* TiVO4 (Pnc2): DFT (PBEsol) cell volume per atom 10 Å3/atom
* elpasolite cesium lithium lanthanum chloride: MACE-MPA-0+D3(BJ) (machine-learned potential) cell volume per atom 30 Å3/atom
* CsNaF2 (P4/mmm): r²SCAN+D3(BJ) cell volume per atom 22 Å3/atom
* rhombohedral aluminium oxide (Al₂O₃) (R3m), -2.4% uniaxial deformation along [0001]: PET-MAD-S 1.6+D3(BJ) (machine-learned potential) cell volume per atom 9 Å3/atom; vs experiment: unstrained Al2O3 (R-3c): volume 8.47 Å³/atom (diffraction)
* monoclinic TaPO (P2₁/c): DFT (PBE) cell volume per atom 15 Å3/atom
* B1 carborundum, under biaxial strain of +1% in the (001) plane: DFT (PBE) cell volume per atom 8 Å3/atom; vs experiment: unstrained SiC (R3m): volume 10.36 Å³/atom (diffraction)
* InGaN2 (R3m), +0.5% uniaxial strain along [0001]: DFT (PBEsol) cell volume per atom 13 Å3/atom
* ferroelectric orthorhombic hafnium dioxide, -1.6% uniaxial deformation along [010]: rev-vdW-DF2 cell volume per atom 11 Å3/atom; vs experiment: unstrained HfO2 (P21/c): volume 11.53 Å³/atom (diffraction)
* ZnMnSeTe (R-3m): DFT (PBE) (remark: doubtful) cell volume per atom 22 Å3/atom
* CdZnSe2 (P3m1): PBE+D3(BJ) cell volume per atom 25 Å3/atom
* orthorhombic bismuth fluoride (BiF₃) (Pnma), under biaxial strain of -1.5% in the (001) plane: PET-OMAD-S (machine-learned potential) cell volume per atom 14 Å3/atom; vs experiment: unstrained BiF3 (Fm-3m): volume 12.09 Å³/atom (295 K, diffraction)
* orthorhombic RbKCu₂O₄ (Amm2), under biaxial strain of +1.6% in the (001) plane: DFT (PBEsol) cell volume per atom 19 Å3/atom
* TaNb2CN2 (Imm2), +2% biaxial strain in the (010) plane: DFT (PBE) cell volume per atom 11 Å3/atom
* Ta5Fe4Sn4 (I4/m): DFT (PBE) cell volume per atom 18 Å3/atom
* monoclinic InGa₆AlN₈ (Cm), +3% uniaxial deformation along [100]: GFN1-xTB (tight binding) cell volume per atom 14 Å3/atom
* hexagonal WReTe₄ (P6̄m2), at 3 GPa: DFT (LDA) cell volume per atom 22 Å3/atom
* trigonal Mg₂ZnPAs (P3m1): PET-OMAD-S (machine-learned potential) cell volume per atom 19 Å3/atom
* rhombohedral HfNbO₄ (R3̄m): DFT (PBE) cell volume per atom 11 Å3/atom
* monoclinic In₆AlAs₇ (Cm), +0.8% uniaxial deformation along [100]: DFT (r2SCAN) cell volume per atom 28 Å3/atom
* tetragonal K₂TaNbO₆ (P4/mmm): WC cell volume per atom 13 Å3/atom
* rhombohedral AgZn (R3̄m): DFT (LDA) cell volume per atom 15 Å3/atom; vs experiment: AgZn (Pm-3m): volume 15.72 Å³/atom (diffraction)
* cubic Cs₂LiSbI₆ (Fm3̄m), at 6 GPa: DFT (PBEsol) cell volume per atom 33 Å3/atom
* monoclinic W₃NbO₈ (P2/m): DFT (PBE) cell volume per atom 11 Å3/atom
* rhombohedral Sb₂STe₂ (R3m): PET-OMAD-S+D3(BJ) (machine-learned potential) cell volume per atom 27 Å3/atom
* Pt7Cu (Fm-3m): PET-OMat-S (machine-learned potential) cell volume per atom 15 Å3/atom; vs experiment: volume 14.77 Å³/atom (diffraction)
* monoclinic Na₄SnO₃ (Cc), under biaxial strain of -1.6% in the (100) plane: DFT (r2SCAN) cell volume per atom 16 Å3/atom
* CaCo2O4 (Pnma), -1% uniaxial strain along [100]: DFT (PBEsol) cell volume per atom 9 Å3/atom
* pyrite-type zinc diselenide: PBE+D3(BJ) cell volume per atom 20 Å3/atom
* cubic Cs₂VPbCl₆ (Fm3̄m): DFT (PBEsol) cell volume per atom 29 Å3/atom
* orthorhombic tantalum(V) oxide (Ta₂O₅) (Cmmm), under biaxial strain of +1% in the (001) plane: DFT (PBEsol) cell volume per atom 14 Å3/atom; vs experiment: unstrained Ta2O5 (Pmmm): volume 12.73 Å³/atom (diffraction)
* monoclinic HfWO₄ (P2₁/c), +0.5% uniaxial deformation along [010]: DFT (PBE) cell volume per atom 12 Å3/atom
* rhombohedral GeSnSSe (R3m), under biaxial strain of -1% in the (0001) plane: DFT (LDA) cell volume per atom 22 Å3/atom